Computed values

crystal  space group  system  theory  remark  result  lab value
NaTi2CAs  P4mm  -  PBEsol  without LO-TO splitting  highest-frequency Γ mode without LO–TO splitting 595 1/cm  -
InNbO4  Cmmm  -  GW (G0W0 from LDA)  -  computed min. direct gap 3.478 eV  -
Li2HfWO6  R3  -  PET-OMat-S (machine-learned potential)  without LO-TO splitting  highest-frequency Γ mode without LO–TO splitting 864 1/cm  -
Ga5AlP6  C222  -1.2% biaxial strain in the (001) plane  PBEsol  -  average volume per atom 19.9 Å3/atom  -
ordered Sc0.5In0.5N  Pmm2  -1.5% biaxial strain in the (001) plane  PBEsol  -  average volume per atom 11.7 Å3/atom  -
BiSbTe3  C2/m  -  PET-OMAD-S (machine-learned potential)  doubtful: it includes the strain energy of another functional's geometry  ΔEf -0.12 eV per atom  -
ZnGeN2  P3m1  +0.8% uniaxial strain along [11-20]  B3LYP  -  computed min. direct gap 0.690 eV  unstrained ZnGeN2 (Pna21): band gap 3.2 eV (powder, diffuse reflectance at room temperature)
ZnBi2TiO6  P4mm  -  HSE06  -  computed bandgap energy 2.59 eV  -
Cu2SnMoS6  R3  -  revPBE  -  near-Fermi-level density of states (DOS, window half-width ≈ 0.2 eV) 0.336 states/eV per atom  -
ordered AlP0.75As0.25  Amm2  -  LDA  -  ΔEf -0.57 eV per atom  -
ZrSi3C2Ge2  P3m1  at 15 GPa  PBEsol  -  a 2.993 Å; lattice constant c 13.77 Å; mass density 5.356 g/cm^3; ⟨dNN⟩ 2.072 Å  -
Cd3In2GeO8  Cm  +0.75% biaxial strain in the (001) plane  PBE  -  computed bandgap energy 0.30 eV  -
α-Ti  P63/mmc  +1.5% uniaxial strain along [1-100]  revPBE  doubtful  mean carrier speed at the Fermi energy 2.504 10⁵ m/s  -
Li3AlAs2Mo2O14  P-1  -  PBE  -  average volume per atom 11.6 Å3/atom  volume 11.31 Å³/atom (298 K, diffraction)
AuCuPd  P2/m  -  PBEsol  -  total density of states (TDOS) at EF 0.331 states/eV per atom  -
Ni7Si4  P-6m2  +0.5% biaxial strain in the (0001) plane  PBEsol  -  near-Fermi-level density of states (DOS, window half-width ≈ 0.4 eV) 0.484 states/eV per atom; strain energy per atom 0.732 meV/atom; mean in-plane stress σ∥ (positive = tensile) 2.362 GPa  -
TiTaCo6  P4/mmm  +1.5% uniaxial strain along [100]  PBEsol  -  average volume per atom 11.4 Å3/atom  -
BaSrTi2O6  Fm-3m  +1.5% uniaxial strain along [111]  CHGNet 0.3.0 (machine-learned potential)  -  strain energy per atom 1.924 meV/atom; stress along the uniaxial loading direction (positive for tension) 3.235 GPa  -
double perovskite Ba2InNbO6  -  -  PBEsol  -  static εr 33.7  Ba(In0.5Nb0.5)O3 (alloy): static permittivity 39 (ceramic, microwave frequency)
ordered In0.75Ga0.25N  Cc  -  HSE06  -  computed bandgap energy 1.08 eV  -
Co3NiCu3Zn  P-6m2  -  RPBE  -  magnetization M 0.62 μB per atom  -
Sr2Cu3O4Br2  I4/mmm  -  PW91  doubtful  average volume per atom 18.8 Å3/atom  volume 18.22 Å³/atom (diffraction)
sudburyite (PdSb)  P63/mmc  at 2 GPa  PBEsol  -  near-Fermi-level density of states (DOS, window half-width ≈ 0.2 eV) 0.453 states/eV per atom; mean carrier speed at the Fermi energy 7.601 10⁵ m/s; ħω_p (directional average) 6.783 eV; bare in-plane plasma frequency ωp,ab 6.836 eV; Drude plasma energy ħω_p along the c axis 6.678 eV; direction-averaged ρλ 10.19 10⁻¹⁶ Ω m²  -
NbFe6Si6  P6/mmm  -  SevenNet-0 (machine-learned potential)  -  lowest optical phonon frequency at Γ (imaginary shown as negative) 56.83 1/cm  -